| compound | space group | observed | method | volume per atom [Å³/atom] |
|---|---|---|---|---|
| orthorhombic Ba3AlAs3 | Cmce | volume 32.33 Å³/atom (200 K, diffraction) | r2SCAN+rVV10 | 32.4 |
| trigonal Ag2PbTe3 | P-3m1 | - | r2SCAN+rVV10 | 27.1 |
| γ-tin nitride | - | - | PBEsol | 13.2 |
| orthorhombic MgGa2SiN4 | Pmn2_1 | - | r2SCAN+rVV10 | 10.9 |
| rhombohedral ScSBr | R3m | - | HSE06+D3 | 24.0 |
| trigonal RbNi6In3Sb2 | P-3m1 | - | PBEsol | 18.8 |
| MgTaRu2 | Fm-3m | - | r2SCAN | 15.0 |
| Ta3O2 | Aem2 | - | r2SCAN+rVV10 | 14.1 |
| hexagonal Ca3C18F2 | P-62m | - | r2SCAN+rVV10 | 10.3 |
| orthorhombic Y2Ni4Ga3 | Cmce | - | r2SCAN | 15.5 |
| tetragonal Al3F11 | I4_1/amd | - | r2SCAN | 12.1 |
| cubic Ca4N2Se | Fd-3m | - | r2SCAN+rVV10 | 22.2 |
| Sr8Ca8Y7Ru8O45(BO3) | P1 | - | r2SCAN | 13.1 |
| rhombohedral Zr9Au4C6 | R-3m | - | r2SCAN | 15.9 |
| hexagonal Hf15MoC16 | P6_3/mmc | - | r2SCAN | 12.3 |
| orthorhombic Hg2CdTeSe2 | Cmc2_1 | - | r2SCAN+rVV10 | 30.7 |
| orthorhombic BaNbO3 | Cmcm | BaNbO3 (Pm-3m): volume 13.18 Å³/atom (diffraction) | r2SCAN+rVV10 | 13.9 |
| Ti8Ge15RuO48 | P1 | - | HSE06 | 12.9 |
| rhombohedral Pd4Pb | R-3m | - | r2SCAN | 16.5 |
| orthorhombic K24Ir8O33 | Amm2 | - | r2SCAN | 17.6 |
| orthorhombic Mn7Fe5Ge6 | Amm2 | - | r2SCAN | 13.3 |
| tetragonal Mg2PtO4 | P4_122 | - | r2SCAN | 11.1 |
| rhombohedral MgNiMn2O6 | R-3 | - | r2SCAN+U | 9.6 |
| Hf5Sn2B8 | P-3m1 | - | r2SCAN | 12.4 |
| orthorhombic Ba2LaAlO5 | Pbcm | - | HSE06 | 15.9 |
| hexagonal La2Os3Rh | P6_3/mmc | - | LDA | 18.4 |
| monoclinic Ir8Ge7B | Pm | - | r2SCAN | 15.2 |
| tetragonal ordered ZrGe0.5Si0.5Se | P-4m2 | - | PBEsol | 18.3 |
| cubic ordered Mg0.25Hg0.75S | P-43m | - | HSEsol | 24.3 |
| rhombohedral Li2MgHf2N4 | R-3m | - | r2SCAN | 10.4 |
| tetragonal Pd8Zr33N30 | I4/mmm | - | r2SCAN | 12.8 |
| trigonal CaMgBiI | P3m1 | - | r2SCAN+rVV10 | 34.8 |